Simulation summary

| compound | symmetry | case | theory | remark | result | expt. |
|---|---|---|---|---|---|---|
| MnZnO2 | P3m1 | spins ferromagnetic | PBE+U | - | magnetic moment 1.25 μB/atom | - |
| CrFeB8 | P2/m | -1.5% strain applied along the [100] axis | GGA-PBEsol | - | energy relative to the unstrained cell 2.532 meV/atom; uniaxial stress, positive in tension -7.553 GPa | - |
| Ga2PN | Ima2 | Ima2 site ordering | MACE-MPA-0 (machine-learned potential) | - | volume 16.1 Å³/atom | - |
| TiZr2O6 | Immm | - | r²SCAN | - | formation energy -3.44 eV/atom | - |
| AlN | F-43m | +1.5% uniaxial strain along [111] | PBE+D4 | - | volume 10.5 Å³/atom | unstrained AlN (P63mc): volume 10.43 Å³/atom (diffraction) |
| Cu2InAlO4 | Imm2 | - | GGA-PBEsol | - | volume 11.8 Å³/atom | - |
| trigonal Se | P3_121 | ε_biax = +1% in the (0001) plane | LAK | - | electron effective mass 0.27 m_e | - |
| BaCaTi2O6 | P4/mmm | +2% uniaxial strain along [001] | GGA-PBE | - | electron effective mass 0.60 m_e | - |
| rutile TiO2 | P42/mnm | +1% biaxial strain in the (001) plane | r²SCAN | without LO-TO splitting | highest zone-center phonon 794 cm-1 | unstrained TiO2 (rutile, P42/mnm): highest zone-centre phonon 826 cm⁻¹ (single crystal, B2g mode) |
| LaYO3 | P3m1 | - | GGA-PBEsol | - | electron effective mass 0.97 m_e | - |
| zinc-blende FeO | - | - | MACE-MPA-0 (machine-learned potential) | not the ground state | volume 13.2 Å³/atom | FeO (R-3m): volume 10.05 Å³/atom (10 K, diffraction) |
| GeS | R3m | - | GGA-PBEsol | - | volume 19.3 Å³/atom | GeS (Pnma): volume 20.48 Å³/atom (diffraction) |